DFT results

We ran r2SCAN meta-GGA on monoclinic Y2Zr3Pt6Sb6 [No. 8] and found that its energy of formation is -1.12 eV/atom.
When tetragonal MnRuAl3 [No. 99] is calculated with r2SCAN meta-GGA, the energy of formation is -0.53 eV/atom.
When 2H ε-gallium monoselenide is calculated with HSE06+D3, the energy of formation is -0.67 eV/atom. Measurements on it find a formation enthalpy of -159 kJ/mol, or -0.824 eV/atom (298 K).
When orthorhombic niobium oxide trifluoride [No. 19] is calculated with r2SCAN meta-GGA, the energy of formation is -3.26 eV/atom.
When trigonal Ti3Ru3AsP2 [No. 143] is calculated with r2SCAN+rVV10, the energy of formation is -1.00 eV/atom.
When tetragonal CaNi2Si2 [No. 139] is calculated with r2SCAN+rVV10, the energy of formation is -0.66 eV/atom.
We ran r2SCAN meta-GGA on MgB2 [I41/amd] and found that its energy of formation is -0.04 eV/atom. In experiments on MgB2 (P6/mmm), the formation enthalpy is -13.3 kcal/mol (298 K).
We ran r2SCAN meta-GGA on orthorhombic GdMnCoCu3 [No. 38] and found that its energy of formation is -0.10 eV/atom.
We ran r2SCAN+rVV10 on rhombohedral CaAl2Sb2 [No. 166] and found that its energy of formation is -0.52 eV/atom.
We ran r2SCAN meta-GGA on cubic CuAl2S4 [No. 227] and found that its energy of formation is -0.96 eV/atom.
We ran r2SCAN meta-GGA on Hf2Nb9Tc [Pmma] and found that its energy of formation is -0.07 eV/atom.
When rhombohedral ZnW6O12 [No. 148] is calculated with r2SCANh, the energy of formation is -1.92 eV/atom.
We ran r2SCAN+U on monoclinic tribarium tungstate [No. 15] and found that its energy of formation is -2.94 eV/atom.
We ran HSE06+D3 on orthorhombic PbBi2Te2Se2 [No. 62] and found that its energy of formation is -0.35 eV/atom.
We ran r2SCAN+U on hexagonal dysprosium manganite [No. 185] and found that its energy of formation is -3.07 eV/atom.
We ran r2SCAN meta-GGA on orthorhombic ZnGa2GeN4 [No. 36] and found that its energy of formation is -0.48 eV/atom.
We ran r2SCAN+rVV10 on hexagonal niobium(IV) sulfide [No. 194] and found that its energy of formation is -1.22 eV/atom. When NbS2 (phase not stated) is measured, the formation enthalpy is -356 kJ/mol (298.15 K).
When monoclinic NaSbSeS [No. 9] is calculated with r2SCAN+rVV10, the energy of formation is -0.75 eV/atom.
We ran r2SCAN+rVV10 on monoclinic CaCu2SnGeTe4 [No. 8] and found that its energy of formation is -0.45 eV/atom.
When orthorhombic PdAu2Be3 [No. 63] is calculated with r2SCAN meta-GGA, the energy of formation is -0.27 eV/atom.
When cubic CoIr2S4 [No. 227] is calculated with r2SCAN+rVV10, the energy of formation is -0.50 eV/atom.
When tetragonal BaLaIr3Ge5 [No. 99] is calculated with SCAN, the energy of formation is -0.75 eV/atom.
When Al [Fm-3m] is calculated with r2SCAN meta-GGA, the energy of formation is 0.00 eV/atom.
When hexagonal W2Re4CN [No. 187] is calculated with DFT (PBEsol), the energy of formation is -0.18 eV/atom.